First-principles data

We ran MACE-MPA-0 (machine-learned potential) on NiFeRh2Zr8 (No. 90) (-1.5% (001) biaxial strain) and found that its volume is 19.3 Å³ per atom.

When Mo2Se3Te (No. 187) is calculated with rev-vdW-DF2, the volume is 21.6 Å³ per atom.

We ran PET-OMAD-S (machine-learned potential) on CaAgSb (Pnma) and found that its volume is 24.0 Å³ per atom. Experimentally, it has a volume of 24.75 Å³/atom (diffraction).

When V6CrOsRu4 (Immm) is calculated with PBEsol, the volume is 12.9 Å³ per atom.